Simulation summary

CuPt-type In0.5Ga0.5P(01-15) slab / r²SCAN (remark: may be polar) / specific surface energy 1.00 J/m²
Pb4S6Si in Cc / a photodiode's simulation (drift-diffusion, with HSE06's gap and AMSET on r²SCAN's bands) / bandwidth (BW) as a photodiode 7.36 GHz / bandwidth-efficiency product 7.36 GHz / saturation photocurrent density 1939.0 A/cm²
Sc2Fe3Ga in R-3m / r²SCAN / bulk modulus 108 GPa
Te8V5(20-1) slab in C2/m / r²SCAN / specific surface energy 0.45 J/m²
LaPRh3(111) slab in P4mm / r²SCAN / specific surface energy 1.48 J/m²
TiNiIr2 in P4/mmm / r²SCAN / density 15.24 g/cm3 / formation energy with respect to competing phases 3 meV atom⁻¹ / cohesive energy (E_coh) 6.56 eV atom⁻¹ / DOS(E_F) 0.53 per eV per atom
CePtSi2(001) slab in Cmcm / r²SCAN / specific surface energy 1.25 J/m²
PtSi2Zr2 in Immm / r²SCAN / net magnetization 0.00 μ_B/atom
thortveitite (Sc2Si2O7) in C2/m, temperature: 300, mass of: Sc, mass: 114.8 / Boltzmann equation in r²SCAN, with Sc's mass set to 114.8 / Tr(κ_ph)/3 at T = 300 K from the phonon Boltzmann equation at the r2SCAN level, with one atomic species assigned a different mass 8.62 W/m-K / r2SCAN Boltzmann-transport lattice thermal conductivity κ_l along the best-conducting direction at 300 K after mass substitution on one element 9.24 W/m-K / minimum over directions of the lattice thermal conductivity κ_l at 300 K from r2SCAN Boltzmann transport with mass substitution on one element 7.50 W/m-K / r2SCAN-BTE phonon thermal conductivity anisotropy factor (highest/lowest direction) at 300 K after changing the atomic mass of one element 1.23 / mean phonon thermal conductivity of the isotopically pure crystal at 300 K from the Boltzmann transport equation in r2SCAN, with the mass of one element altered 8.63 W/m-K / mean phonon Γ/ω at 300 K (r2SCAN BTE, atomic mass of one species altered) 1.72 %
wurtzite beryllium oxide in P63mc / r²SCAN / ΔE_f -2.98 eV atom⁻¹ [experiment: formation enthalpy -599 kJ/mol, or -3.1 eV/atom (298 K)]
GdPb3 in Pm-3m / r²SCAN+rVV10 / ΔE_f -0.40 eV atom⁻¹ [experiment: formation enthalpy -42.88 kcal/mol (AuCu3 type, 298 K, DTA)]
NNdNiSi(101) slab in P4/nmm, treated as non-magnetic / GGA-PBEsol / work function φ 2.63 eV
Ba2Pd in Pnma / r²SCAN / highest Γ-point phonon frequency without LO–TO splitting 93 cm-1 / min. optical phonon freq. 19 cm-1 / vibrational frequency of barium moving in phase with its own copies 65.3 cm-1
Cr3Mo(112) slab in Cmcm, treated as non-magnetic / DFT-LDA / work function φ 4.51 eV
ordered AgGaSe0.5S1.5 in C2 / DD-r²SCANH with spin-orbit coupling / offset of the lowest direct gap above the band gap computed with DD-r²SCANH 0.00 eV
phi-Al10Mn3 / r²SCAN / ΔE_f -0.21 eV atom⁻¹
ZrCuSiAs-type AsLaOZn, temperature: 300 / r²SCAN / κ_ph ∥ c (300 K, BTE, r2SCAN) 3.14 W/m-K
BYF in C2/m, start: r²SCAN / GW (G0W0 from r²SCAN) / calculated electronic band gap 11.54 eV
IrNb in Pmma / r²SCAN / bulk modulus 272 GPa [experiment: IrNb (CuAu type, P4/mmm): bulk modulus 301 GPa]
Nb3O6Ti in R-3, temperature: 300, carriers: holes, doping: 19 / r²SCAN / longitudinal elastic modulus (AMSET input) 270 GPa
Ca2NiSi in Pnma / r²SCAN / cell volume per atom 23.4 Å3/atom
gamma-Ga in Cmcm / Meep, on r²SCAN / dense-line contrast of the mask 93.8 % / two-pitch best-focus delta of the mask 19.3 nm
RhSbS in P213, (110) surface / r²SCAN / specific surface energy 1.36 J/m²
La2HfO5 in Pnma, (210) surface / r²SCAN / specific surface energy 0.84 J/m²
CdHg2Se3 in Imm2 / HSE / cell volume per atom 29.3 Å3/atom
GaPt2Sb in Pmn21 / r²SCAN+rVV10 / bulk modulus 151 GPa
zincite (zinc oxide) / r²SCANh (remark: without LO-TO splitting) / ω_max(Γ) 556 cm-1 [experiment: highest zone-centre phonon 552 cm⁻¹ (the silent B1 mode, at 10 K, by inelastic neutron scattering, on a single crystal)]
Sc3AlO6 in R-3 / r²SCAN0 / cell volume per atom 10.8 Å3/atom
perovskite O3TiY in Pnma / r²SCAN / rigidity modulus 84 GPa / modulus of elasticity 219 GPa
Li12Mg6Ga in R-3 / DFT-LDA / 58.4 nm reflectivity calculated with time-dependent DFT 0.20 % / 30.4 nm reflectivity calculated with time-dependent DFT 0.00 % / attenuation length at a wavelength of 58.4 nm from time-dependent DFT 315.3 nm / attenuation length at a wavelength of 30.4 nm from time-dependent DFT 528.3 nm
La2Ti2O7 in Cmc21, gap: G0W0, wavelength: 633, pitch: 285, height: 316 / Meep, on r²SCAN with the gap of G0W0 from r²SCAN / efficiency of one zone of a flat lens at a wavelength of 633 nm 36.9 %
CoRuS4 in P21/c / r²SCAN / cell volume per atom 14.6 Å3/atom